Ta4Ir5Al (Pmmm)
functional: r2SCAN meta-GGA
worst-axis ρ0λ: 27.2 ×10⁻¹⁶ Ω m²

ZnMnTi(PO₄)₃ (Cc)
functional: r2SCAN+U
number of 3p electrons per phosphorus atom in filled states: 1.0
band center ε_3p − E_VBM of occupied P states: -6.30 eV
number of 2p electrons per oxygen atom in filled states: 5.1
band center ε_2p − E_VBM of occupied O states: -4.09 eV

51R-silicon carbide
functional: r2SCAN with spin–orbit coupling
Eg (r2SCAN+SOC): 2.40 eV
observed: SiC (2H, P63mc): band gap = 3.3 eV

C₁₃H₁₆N₂O₅ (P-1)
functional: r2SCAN+rVV10
energy separation between the two highest valence bands: 0.05 eV

TmAu₃Al₇ (R-3c)
functional: r2SCAN meta-GGA
mean Bader atomic volume of thulium: 16.0 Å3
mean Bader atomic volume of gold: 36.1 Å3
mean Bader atomic volume of aluminum: 10.0 Å3

Ti₃Pd₂In₂ (R-3m)
functional: r2SCAN meta-GGA
mean imaginary part of the interband dielectric function from 800 to 2500 nm: 31

SrY₅Se₆ (C2/m)
functional: r2SCAN+rVV10
ε2^inter(0.5 eV): 50
ε2^inter(0.75 eV): 10
ε2^inter(1 eV): 4.0
ε2^inter(1.25 eV): 2.4
ε2^inter(1.5 eV): 1.8
ε2^inter(2 eV): 1.3

Li4IBr2Cl (Pmn21)
functional: r2SCAN+rVV10 shifted to the HSE06 gap
photon energy hν at the 1 per micron onset of direct absorption: 5.98 eV
computed absorption onset energy minus bandgap: 0.04 eV
photon energy hν at the 10 per micron onset of direct absorption: 6.63 eV
absorption coefficient at 589 nm from direct transitions: 0.00 per μm
ideal PCE at 0.5 μm absorber thickness (direct transitions only): 0.0 %

CaAcAlS₄ (P2₁/m)
functional: HSE06 hybrid DFT
computed Eg^dir: 3.02 eV
computed band-gap energy (incl. SOC): 2.78 eV
computed lowest direct energy gap with spin–orbit effects: 3.03 eV

LaPaS₃ (Pnma)
functional: r2SCAN meta-GGA
La 5d partial density of states at the Fermi level per eV per La atom: 0.021
La 4f partial density of states at the Fermi level per eV per La atom: 0.010
Pa 6d partial density of states at the Fermi level per eV per Pa atom: 0.028
Pa 5f partial density of states at the Fermi level per eV per Pa atom: 0.54
S 3p partial density of states at the Fermi level per eV per S atom: 0.006

Sc₃CuAl (Cmcm)
functional: r2SCAN meta-GGA
worst-axis ρ0λ: 41.7 ×10⁻¹⁶ Ω m²
transport spin polarisation: -2 %

Ti₄In₂C (I4₁/amd)
functional: r2SCAN meta-GGA
Ti–C nearest-neighbor distance: 2.10 Å
Ti–In nearest-neighbor distance: 2.92 Å

Ba2La2Cu2Ti2O11 (P4/mmm)
functional: r2SCAN meta-GGA
∂Eg/∂p: 5.9 meV/GPa
computed ∂Eg/∂(ln V): -0.84 eV
relative change in magnetic moment per unit volumetric strain, (dM/M)/(dV/V): 0.12
bulk modulus of elasticity: 142 GPa

CaZrTi₂O₇ (P-1)
functional: r2SCAN meta-GGA
me*: 8.00 mₑ

CuO (P42/mmc)
functional: r2SCAN shifted to the HSE06 gap
long-wavelength index of refraction: 2.52
optical dielectric constant: 6.35
real refractive index (589 nm): 2.76
birefringence Δn at long wavelengths: 0.327
589 nm birefringence: 0.404
Abbe no.: 6.8
observed: CuO (C2/c): electronic permittivity = 6.45 (polycrystal, ellipsometry); CuO (tenorite, C2/c): refractive index = 2.63 (at 589 nm, single value given for biaxial crystal), size of the birefringence = 0.54 (single crystal)

Ti4Ta2Zn3C3 (C2/c)
functional: r2SCAN meta-GGA
EFG tensor eigenvalue Vzz for Ta: 10.6 ×10²¹ V/m²
quadrupole asymmetry parameter for tantalum: 0.10
magnitude of the Ta quadrupole coupling constant: 809 MHz
highest Ta NQR frequency: 173 MHz

ThSiS (I4/mmm)
functional: r2SCAN meta-GGA
bare Drude plasma energy: 3.34 eV
smallest eigenvalue of the unscreened plasma frequency tensor: 1.01 eV
energy of the lowest plasmon mode: 17.44 eV
opaque-surface solar absorptance α_sol: 53 %
visible light transmittance of a 10 nm film: 39 %
width of the hyperbolic region: 0.81 eV

MgPd3B (C2)
functional: r2SCAN meta-GGA
optical absorption per unit volume of a small spherical particle in water between 400 and 700 nm: 19 μm²/μm³
optical absorption per unit volume of a small spherical particle in water between 700 and 1350 nm: 5.2 μm²/μm³

C₆H₁₀N₂O₄ (Ibam)
functional: r2SCAN+rVV10
computed Eg^dir: 1.71 eV

NbGaSi (Cmcm)
functional: r2SCAN meta-GGA
EFG tensor eigenvalue Vzz for Nb: -3.11 ×10²¹ V/m²
quadrupole asymmetry parameter for niobium: 0.26
magnitude of the Nb quadrupole coupling constant: 24.1 MHz
highest Nb NQR frequency: 3.99 MHz
EFG tensor eigenvalue Vzz for Ga: -2.32 ×10²¹ V/m²
quadrupole asymmetry parameter for gallium: 0.61

Ti₄RhN₂ (Cmcm)
functional: r2SCAN meta-GGA
bare plasma frequency ωpl: 3.13 eV
√⟨v_F²⟩: 3.36 ×10⁵ m/s
ρλ: 17.6 ×10⁻¹⁶ Ω m²
minimum unscreened plasma frequency: 2.09 eV
highest plasma frequency ωp in any direction: 3.74 eV
ρ × λ (best axis): 12.9 ×10⁻¹⁶ Ω m²

Mg₂AgAu (Fm-3m)
functional: r2SCAN meta-GGA
optical absorption per unit volume of a small spherical particle in water between 400 and 700 nm: 9.5 μm²/μm³
optical absorption per unit volume of a small spherical particle in water between 700 and 1350 nm: 2.9 μm²/μm³

Ca₃Zn₈Al₃ (Immm)
functional: r2SCAN meta-GGA
K0: 65 GPa

LaCuSnS₃ (P2₁/m)
functional: r2SCAN meta-GGA
EFG tensor eigenvalue Vzz for La: 4.89 ×10²¹ V/m²
quadrupole asymmetry parameter for lanthanum: 0.79
magnitude of the La quadrupole coupling constant: 24.4 MHz
highest La NQR frequency: 4.88 MHz
EFG tensor eigenvalue Vzz for Cu: 1.84 ×10²¹ V/m²
quadrupole asymmetry parameter for copper: 0.94

CuMo₆Te₆ (C2/m)
functional: r2SCAN+rVV10
D(EF) with spin-orbit interaction: 0.34 per eV per atom

C₁₀H₂₄BrN₂NaO₅ (C2)
functional: r2SCAN+rVV10
elastic stiffness C46: -0.5 GPa

ferroferric oxide (Imma)
functional: r2SCAN+U
depth of the other spin channel's band edge below the valence band maximum: 0.94 eV
opposite-spin CBM relative to the overall CBM: 0.77 eV

CaY15O24 (C2)
functional: r2SCAN meta-GGA
Y–O nearest-neighbor distance: 2.22 Å
Ca–O nearest-neighbor distance: 2.30 Å

Cs2AgHgF6 (I4/mmm)
functional: r2SCAN meta-GGA
Néel temperature: 13 K
mean-field critical temperature: 23 K
Weiss temperature θW: -8.0 K
bandwidth of the spin-wave dispersion: 17 meV

Rh₂Cd₅ (Pbam)
functional: r2SCAN meta-GGA
bare plasma frequency ωpl: 3.93 eV
√⟨v_F²⟩: 5.26 ×10⁵ m/s
ρλ: 19.4 ×10⁻¹⁶ Ω m²
minimum unscreened plasma frequency: 2.42 eV
highest plasma frequency ωp in any direction: 5.53 eV
ρ × λ (best axis): 11.1 ×10⁻¹⁶ Ω m²

K2CaI2Cl2 (I4/mmm)
functional: r2SCAN shifted to the HSE06 gap with spin–orbit coupling
ordinary refractive index at 589 nm: 1.76
real part of the refractive index for E ∥ c at 589 nm: 1.80

Er₂Ni₂Pb (Cmmm)
functional: r2SCAN meta-GGA
number of 6p electrons per lead atom in filled states: 2.9
Pb 6p-band center vs. EF (occupied states): -2.55 eV